Computed values

titanium(IV) oxide (No. 14) by HSE06 hybrid DFT => volume 10 Å³/atom [measured: TiO2 (P42/mnm): volume = 10.39 Å³/atom (diffraction)]
Ni6O9Sc2 (No. 162) by HSE06 hybrid DFT => volume 10 Å³/atom
Sr4Mg2WTeO12 (P-1) by r2SCAN+rVV10 => volume 12 Å³/atom
Fe3Co4Si (Im-3m) by r2SCAN meta-GGA => volume 11 Å³/atom
AlBa4Cu4Mn (No. 11) by r2SCAN+rVV10 => volume 31 Å³/atom
LaMoO4 (No. 15) by r2SCAN+U => volume 14 Å³/atom
C2TaTi (No. 141) by r2SCAN meta-GGA => volume 11 Å³/atom
Al2As2Ir3Pd2RbZr2 (No. 194) by r2SCAN meta-GGA => volume 19 Å³/atom
lithium zirconium nitride (No. 164) by r2SCAN meta-GGA => volume 10 Å³/atom
HfAu3 (I4/mmm) by r2SCAN meta-GGA => volume 18 Å³/atom
As4Se5Te (No. 8) by r2SCAN+rVV10 => volume 25 Å³/atom
B9N9Zn2 (No. 189), treated as non-magnetic by r2SCAN meta-GGA => volume 11 Å³/atom